Simulation summary

orthorhombic PdNiSi2 (0 1 0) surface (space group Pmmn, #59), 4.9 Å thick film | DFT-PBEsol | work function 4.50 eV
B19 TiPt (space group Pmma), (001) surface, 4.8 Å film | DFT-r2SCAN | work function 4.27 eV
InGaAl2O6 (space group R3) | DFT (LDA) | volume 9.5 Å³/atom
rhombohedral Bi2ScFeO6 (space group R3, #146) | DFT-PBEsol | lattice constant a 5.644 Å | lattice constant c 14.07 Å | density 7.891 g/cm³ | mean distance to the nearest neighbour 2.060 Å | mean distance from Bi to its 6 nearest neighbours 2.385 Å
monoclinic Sb2SeTe2 (space group Cm, #8) | HSE06@PBE | theoretical smallest direct gap 0.312 eV; vs experiment: Sb2SeTe2 (alloy, R-3m): band gap = 0.24 eV (300 K, infrared transmission)
B1 barium monosulfide (1 1 0) surface, 4.4 Å thick film | PBE0@PBE | theoretical band gap 4.03 eV; vs experiment: bulk BaS (NaCl type, Fm-3m): band gap = 3.81 eV (single crystal, 2 K, indirect, X conduction band to Γ valence band)
monoclinic Mg3CdZn2O6 (space group Pm, #6), neutral vacancy on the Mg sublattice (site 1 of 3), 24-atom simulation cell | DFT-PBE | mean outward shift of the defect site's first shell of neighbours 0.254 Å | largest shift of a host atom 0.330 Å
HfZrTi4N6 (space group C2/m), neutral N vacancy (next to 1 Hf, 3 Ti and 2 Zr), 24-atom cell, from the pure elements | r²SCAN+SOC (remark: doubtful: it includes the strain energy of another functional's geometry) | defect formation energy 3.19 eV